Calculated properties

[PBE] orthorhombic germanium(II) sulfide [Pnma, #62], two-dimensional crystal, 1 layer: ionization energy = 4.94 eV [lab value: GeS (orthorhombic layered, Pnma): ionisation energy 5.74 eV (XPS)]
[LDA] distrontium nitride [R-3m, #166], (11-20) slab, 7.6 Å film: ionization energy = 0.98 eV
[PBE] tungsten(IV) oxide [P6_3/mmc, #194], two-dimensional crystal, 1 layer: ionization energy = 6.51 eV
[PBE] hexagonal antiperovskite Ba3NSb [P63/mmc], (11-20) surface, 11.4 Å film: ionization energy = 2.26 eV
[LDA] zirconium titanate [I-4m2, #119], (100) slab, 3.9 Å film: ionization energy = 7.47 eV
[r2SCAN] Ge2 Se1 Te1 [Cm, #8], (010) slab, 8.1 Å film: ionization energy = 5.08 eV
[PBE] Si2 Sn1 [I4_1/amd, #141], (101) slab, 8.0 Å film, hydrogen-capped: ionization energy = 4.46 eV
[PBEsol] barium monosulfide [P6_3/mmc, #194], (11-20) slab, 8.7 Å film: ionization energy = 4.12 eV [lab value: BaS (cubic, Fm-3m): ionisation energy 4.9 eV (298 K, photoelectric threshold)]
[PBE] HInO2 [Pmn21], (100) surface, 9.9 Å film: ionization energy = 6.47 eV
[PBEsol] H6 Mg2 Os1 [Fm-3m, #225], (111) slab, 7.6 Å film: ionization energy = 5.16 eV
[r2SCAN] MgI2, Zn substituting for Mg in a sheet, 1 in 12: ionization energy = 6.77 eV
[PBEsol] Al2 N1 P1 [R3m, #160], (11-20) slab, 5.2 Å film: ionization energy = 5.22 eV
[PBE] tantalum(V) oxide [Cmmm, #65], (010) slab, 13.0 Å film: ionization energy = 5.63 eV
[PBE] Ge1 Si1 [Imm2, #44], (010) slab, 7.9 Å film, hydrogen-capped: ionization energy = 4.61 eV
[PBEsol] caesium triiodide [Pnma, #62], (010) slab, 6.8 Å film: ionization energy = 5.75 eV
[r2SCAN] Cd1 Hg1 Se1 Te1 [P3m1, #156], (11-20) slab, 4.6 Å film: ionization energy = 5.73 eV
[HSE06] Ag1 As1 I1 In1 [R3m, #160], (11-20) slab, 8.6 Å film: ionization energy = 5.79 eV
[HSE06@PBE] Pt3S3Te2Se, sheet (remark: doubtful): ionization energy = 5.42 eV
[PBE] barium selenite [P2_1/m, #11], (010) slab, 11.3 Å film: ionization energy = 6.09 eV
[PBEsol] Ge3 Si1 [Imm2, #44], (010) slab, 6.5 Å film, hydrogen-capped: ionization energy = 4.51 eV
[PBE] ceria (CeO2) [Fm-3m], (111) surface, 9.3 Å film: ionization energy = 6.26 eV [lab value: CeO2 (Fm-3m): ionisation energy 7.55 eV (film, (111) face, photoelectron spectroscopy)]
[LDA] 2H-SnS2 [P-3m1], sheet, 2 layers: ionization energy = 6.83 eV [lab value: SnS2 (P-3m1): ionisation energy 6.44 eV (single crystal, 300 K, slight surface contamination, possible band bending, XPS)]
[LDA] Ge2 P3 Si1 [Cm, #8], two-dimensional crystal, 1 layer: ionization energy = 5.79 eV
[PBE] S1 Se1 W1 [Cm, #8], two-dimensional crystal, 1 layer (remark: doubtful): ionization energy = 5.64 eV
[HSE06] diamond cubic Si [Fd-3m], (111) surface, 6.3 Å film, hydrogen-capped: ionization energy = 5.31 eV
[PBEsol] Mg1 O2 Zn1 [R3m, #160], (11-20) slab, 6.5 Å film: ionization energy = 5.62 eV
[HSE06@PBE] CuPt-ordered Ga2PAs [R3m], (11-20) surface, 5.9 Å film: ionization energy = 5.54 eV
[LAK] Se3 Te1 W2 [C2/m, #12], two-dimensional crystal, 1 layer (remark: doubtful): ionization energy = 4.79 eV
[PBE] Cd2 P2 Sr1, slab model of the (0001) surface, about 15 Å thick (on the ordered crystal's own axes), with Zn for the outermost Cd: ionization energy = 4.94 eV
[PBEsol] wurtzite ZnTe [P63mc], (11-20) surface, 6.4 Å film: ionization energy = 5.47 eV [lab value: ZnTe (cubic): ionisation energy 5.76 eV (298 K, photoelectric threshold)]
[HSE06] Sb2 Se1 Te2 [R3m, #160], two-dimensional crystal, 2 layers (remark: doubtful): ionization energy = 4.70 eV
[r²SCAN+D3(BJ)] S1 Sb2 Se1 Te1 [Pm, #6], two-dimensional crystal, 1 layer (remark: doubtful): ionization energy = 5.27 eV